According to WC, MoO3 (P4/nmm) has a volume of 14 Å^3/atom. In the lab, MoO3 (Pnma) shows a volume of 12.68 Å³/atom (293 K, diffraction). According to PET-MAD-S 1.6 (machine-learned potential), the Zr-Rh-Pd-Al compound Zr$_3$RhPd$_2$Al$_3$ (P-62m) (remark: doubtful: it relaxed to a cell whose proportions differ from the given one's by over 8%) has a volume of 18 Å^3/atom. At the DFT (PBEsol) level, NiFe3Co3 (Fmm2) shows a volume of 11 Å^3/atom. At the DFT (PBEsol) level, SrCaRuCuO6 (R3) shows a volume of 12 Å^3/atom. At the PET-OMat-S (machine-learned potential) level, Pb$_4$CaTe$_4$Se (I4/m) shows a volume of 34 Å^3/atom. According to r²SCAN+D3(BJ)-ATM, UMoC$_2$ (uranium molybdenum carbide) (Pnma) has a volume of 12 Å^3/atom. When it is measured, the volume is 12.54 Å³/atom (diffraction). According to hybrid DFT (HSE06), BaS (P63/mmc) has a volume of 32 Å^3/atom. Measurements on BaS (Fm-3m) find a volume of 32.58 Å³/atom (diffraction). At the DFT (PBEsol) level, RbUAuTe$_3$ (rubidium uranium gold telluride) (Cmcm) shows a volume of 32 Å^3/atom. At the PET-OMAD-S (machine-learned potential) level, CsHS (I4/m) shows a volume of 24 Å^3/atom. At the DFT (r2SCAN) level, SrInSnH (strontium indium tin hydride) (P3m1) shows a volume of 25 Å^3/atom. According to HSE12, the V-Mo-Ni compound V$_2$MoNi (P4/mmm) (remark: doubtful: the cells may be in different spin or electronic states, so their differences needn't come from the stated change) has a volume of 13 Å^3/atom. According to r²SCAN+SOC, Sn3CuAg2 (R-3c) has a volume of 22 Å^3/atom.